GaSeCl (Pmmn, #59) by HSE06+D3 => mass per unit volume 4.489 g/cc, mean nearest-neighbour (NN) spacing 2.446 angstrom, lattice constant a 3.531 angstrom, b lattice parameter 5.308 angstrom, cell length c 7.269 angstrom, average nearest-neighbor distance at the 6-coordinate Ga site 2.523 angstrom [observed: GaSeCl (phase not stated): density 3.54 g/cm³]
ZnLuAlSe4 (I-4, #82), P = 4 GPa by GGA-PBEsol => mass per unit volume 6.471 g/cc, mean nearest-neighbour (NN) spacing 2.442 angstrom, minimum distance from Se to its nearest neighbors 2.382 angstrom, maximum first-shell bond length around selenium 2.806 angstrom, relative change in volume ΔV/V_0 -18.98 %
spinel-type dilithium molybdate by HSE => mass per unit volume 3.850 g/cc, mean nearest-neighbour (NN) spacing 1.872 angstrom, lattice constant a 8.433 angstrom, average nearest-neighbor distance at the 6-coordinate Li site 2.145 angstrom [observed: a = 8.434 Å; Li2MoO4 (R-3): density 3.03 g/cm³ (single crystal)]
NpSn3 (P4/mmm, #123) by GGA-PBEsol => mass per unit volume 10.33 g/cc, mean nearest-neighbour (NN) spacing 3.224 angstrom, lattice constant a 4.586 angstrom, cell length c 4.534 angstrom, average nearest-neighbor distance at the 12-coordinate Sn site 3.230 angstrom
Nb5Pb (Cmmm, #65) by r²SCAN => mass per unit volume 9.870 g/cc, mean nearest-neighbour (NN) spacing 2.842 angstrom, lattice constant a 4.677 angstrom, b lattice parameter 13.82 angstrom, cell length c 3.497 angstrom, average nearest-neighbor distance at the 14-coordinate Pb site 3.120 angstrom
CuCaAlSe3 (Cm, #8) by HSE => mass per unit volume 3.943 g/cc, mean nearest-neighbour (NN) spacing 2.463 angstrom, lattice constant a 13.83 angstrom, b lattice parameter 4.110 angstrom, cell length c 6.001 angstrom, ∠(a, c) of the conventional cell 114.8 degrees
Cs2PtBi2 (Cmcm, #63) by r²SCAN => mass per unit volume 6.951 g/cc, mean nearest-neighbour (NN) spacing 3.121 angstrom, lattice constant a 7.724 angstrom, b lattice parameter 15.14 angstrom, cell length c 7.180 angstrom, average nearest-neighbor distance at the 3-coordinate Bi site 2.830 angstrom
As2SO2 (P1, #1), P1 ordering, 56% unlike pairs by HSE06+D3 => mass per unit volume 3.335 g/cc, mean nearest-neighbour (NN) spacing 1.878 angstrom, lattice constant a 5.088 angstrom, b lattice parameter 6.423 angstrom, cell length c 6.648 angstrom
InB3NP3 (Pm, #6) by r²SCAN => mass per unit volume 3.926 g/cc, mean nearest-neighbour (NN) spacing 1.885 angstrom, lattice constant a 5.714 angstrom, b lattice parameter 2.669 angstrom, cell length c 7.441 angstrom, ∠(a, c) of the conventional cell 108.7 degrees
Nb8Co3Cu (C222, #21) by r²SCAN => mass per unit volume 8.756 g/cc, mean nearest-neighbour (NN) spacing 2.559 angstrom, lattice constant a 4.940 angstrom, b lattice parameter 8.711 angstrom, cell length c 8.669 angstrom, average nearest-neighbor distance at the 15-coordinate Nb site 2.986 angstrom
YZr4TiGe4 (P4/m, #83) by r²SCAN => mass per unit volume 6.693 g/cc, mean nearest-neighbour (NN) spacing 2.737 angstrom, lattice constant a 7.208 angstrom, cell length c 3.783 angstrom, average nearest-neighbor distance at the 4-coordinate Y site 2.875 angstrom
TiIr4Al3 (P4/mmm, #123) by r²SCAN => mass per unit volume 13.39 g/cc, mean nearest-neighbour (NN) spacing 2.628 angstrom, lattice constant a 5.843 angstrom, cell length c 3.261 angstrom, average nearest-neighbor distance at the 8-coordinate Ir site 2.632 angstrom
Fe3Co3Ni4 (P3m1, #156) by r²SCAN => mass per unit volume 8.736 g/cc, mean nearest-neighbour (NN) spacing 2.476 angstrom, lattice constant a 2.488 angstrom, cell length c 20.53 angstrom, average nearest-neighbor distance at the 12-coordinate Ni site 2.488 angstrom
TaMoIr6 (P-6m2, #187) by r²SCAN => mass per unit volume 20.24 g/cc, mean nearest-neighbour (NN) spacing 2.721 angstrom, lattice constant a 5.534 angstrom, cell length c 4.425 angstrom, average nearest-neighbor distance at the 12-coordinate Mo site 2.746 angstrom
tribasic sodium phosphate (Pnma, #62) by r²SCAN => mass per unit volume 2.483 g/cc, mean nearest-neighbour (NN) spacing 1.801 angstrom, lattice constant a 11.81 angstrom, b lattice parameter 6.822 angstrom, cell length c 5.443 angstrom, average nearest-neighbor distance at the 4-coordinate Na site 2.285 angstrom
Pt2CoAl2 (I4/mmm) by r²SCAN => mass per unit volume 11.72 g/cc, mean nearest-neighbour (NN) spacing 2.526 angstrom, lattice constant a 3.300 angstrom, cell length c 13.09 angstrom, average nearest-neighbor distance at the 14-coordinate Pt site 2.848 angstrom
AgNaIn2Te4 (I-4, #82) by r²SCAN => mass per unit volume 5.005 g/cc, mean nearest-neighbour (NN) spacing 2.838 angstrom, lattice constant a 6.746 angstrom, cell length c 12.70 angstrom, average nearest-neighbor distance at the 4-coordinate Na site 3.007 angstrom
Cu2Te2Se (C2/m, #12) by r²SCAN => mass per unit volume 6.918 g/cc, mean nearest-neighbour (NN) spacing 2.651 angstrom, lattice constant a 6.761 angstrom, b lattice parameter 3.882 angstrom, cell length c 8.755 angstrom, ∠(a, c) of the conventional cell 105.5 degrees
Ag2As2S7 (C2/m, #12) by r²SCAN => mass per unit volume 3.676 g/cc, mean nearest-neighbour (NN) spacing 2.228 angstrom, lattice constant a 9.361 angstrom, b lattice parameter 10.35 angstrom, cell length c 5.936 angstrom, ∠(a, c) of the conventional cell 112.0 degrees
NbRu2Al6 (Fmmm) by GGA-PBEsol => mass per unit volume 5.746 g/cc, mean nearest-neighbour (NN) spacing 2.606 angstrom, lattice constant a 4.521 angstrom, b lattice parameter 8.595 angstrom, cell length c 13.59 angstrom, average nearest-neighbor distance at the 14-coordinate Nb site 2.859 angstrom
BaAg2SiS3Se (P21) by HSE => mass per unit volume 4.793 g/cc, mean nearest-neighbour (NN) spacing 2.403 angstrom, lattice constant a 6.846 angstrom, b lattice parameter 6.837 angstrom, cell length c 8.236 angstrom, ∠(a, c) of the conventional cell 90.53 degrees
PbMn2N3 (Cmcm, #63) by r²SCAN => mass per unit volume 7.212 g/cc, mean nearest-neighbour (NN) spacing 1.975 angstrom, lattice constant a 7.232 angstrom, b lattice parameter 9.637 angstrom, cell length c 4.745 angstrom, average nearest-neighbor distance at the 18-coordinate Pb site 3.180 angstrom
Y4BSeS2 (Imma, #74), Imma ordering, 46% unlike pairs by r²SCAN => mass per unit volume 4.871 g/cc, mean nearest-neighbour (NN) spacing 2.704 angstrom, lattice constant a 7.831 angstrom, b lattice parameter 7.950 angstrom, cell length c 11.16 angstrom
MnRh (Pm-3m) by GGA-PBEsol => mass per unit volume 9.826 g/cc, mean nearest-neighbour (NN) spacing 2.588 angstrom, lattice constant a 2.988 angstrom, average nearest-neighbor distance at the 12-coordinate Mn site 2.721 angstrom [observed: a = 3.044 Å (diffraction)]